Computed values

crystal, symmetry, system, functional, remark, result, lab value
InCr2VB4, Pmmm, -, r2SCAN meta-GGA, -, density of states within about 0.2 eV of the Fermi level 0.487 states/eV per atom; shear modulus (Hill average) 116.3 GPa; Young's modulus (Hill average) 295.9 GPa; Poisson's ratio (Hill average) 0.272; longitudinal speed of sound in a polycrystal 7.404 km/s; transverse speed of sound in a polycrystal 4.143 km/s, -
Sn2TiIn3N2, P3m1, -, DFT (PBEsol), -, theoretical band gap 0.0 eV, -
Rh2Ru3Sc6, Immm, -, PBEsol+DMFT, -, largest lasting moment of a d shell in the paramagnet 0.058 μB; largest instantaneous moment of a d shell 1.418 μB; mass enhancement of the quasiparticles 1.046, -
ZrPtAl, P-62m, -1% uniaxial strain along [1-100], r2SCAN meta-GGA, -, lattice constant a 6.771 Å; lattice constant c 3.995 Å; density 9.802 g/cm³; mean distance to the nearest neighbour 2.671 Å; shortest distance from Al to its first shell of neighbours 2.596 Å; longest distance from Al to its first shell of neighbours 3.171 Å, -
Cu2Au9Mn, P4/mmm, external pressure of 15 GPa, r2SCAN meta-GGA, -, change in volume -7.697 %, -
Ti3C2As, P63/mmc, "-3% biaxial strain in the (10-10) plane, other dimensions held", PET-OMAD-S (machine-learned potential), -, "energy relative to the unstrained cell 31.92 meV/atom; mean in-plane stress, positive in tension -15.41 GPa", -
WP, I41/amd, -, BEEF-vdW, doubtful: it includes the strain energy of another functional's geometry, energy of formation 0.0 eV/atom, -
Sn2NbS6, C2/m, "ε_[001] = -1.5%, uniaxial", rev-vdW-DF2, -, volume 22 Å³/atom, -
NiInSb, F-43m, -, HSE12s, -, volume 20 Å³/atom, -
GaNi2PtSc4, R-3m, -, DFT-LDA, doubtful: it includes the strain energy of another functional's geometry, energy of formation -0.7 eV/atom, -
Ni3Mn, I4/mmm, -, r2SCAN meta-GGA, doubtful, volume 11 Å³/atom, Ni3Mn (Pm-3m): volume = 11.60 Å³/atom (diffraction)
RuLaC2, Cmcm, -, vdW-DF, -, theoretical band gap 0.0 eV, -
NiTa2TiSi4, Pm, -, SevenNet-l3i5 (machine-learned potential), -, volume 15 Å³/atom, -
HfCoNiSi2, Cccm, -, DFT-LDA, -, volume 13 Å³/atom, -
Mo3Pd5, Pmm2, -, r2SCAN meta-GGA, -, lattice constant a 3.848 Å; lattice constant b 5.549 Å; lattice constant c 5.671 Å; density 11.24 g/cm³; mean distance to the nearest neighbour 2.662 Å, -
NiPd3Ge4, Pm, -, r2SCAN meta-GGA, -, mean distance from the Pd site to its 10 nearest neighbours 2.716 Å, -
AuCu3-type Pb3U, -, -, DFT (PBEsol), not the ground state, net moment 0.6 μB/atom, -
hcp Li, P63/mmc, -, HSE06 hybrid DFT, -, density of states within about 0.2 eV of the Fermi level 0.407 states/eV per atom; mean Fermi velocity 9.653 10⁵ m/s; energy relative to the bcc structure -6.00 meV/atom, -
AlRh2Nd2, Immm, external pressure of 5 GPa, BEEF-vdW, -, density of states within about 0.2 eV of the Fermi level 1.458 states/eV per atom; spin polarisation near the Fermi level 55.38 %; largest spin moment on one atom 3.132 μB, -
Mo3Cr, Fm-3m, external pressure of 5 GPa, revTPSS, doubtful, mean Fermi velocity 3.644 10⁵ m/s, -
cubic boron arsenide, -, -, DFT-LDA, -, volume 13 Å³/atom, volume = 13.63 Å³/atom (diffraction)
SnBa2Te3, C2/c, "+1.5% biaxial strain parallel to (001), zero out-of-plane strain", r2SCAN meta-GGA, doubtful, mean electron mass 0.34 m_e, -
cadmium zirconate (CdZrO3), Pnma, lattice fixed to that of CaZrO3, DFT (PBEsol), -, theoretical smallest direct gap 2.449 eV, -
pyrochlore-type indium disilicate, -, +1% (001) biaxial strain, GAM, doubtful, hole mass (harmonic mean over directions) 1.757 m_e, -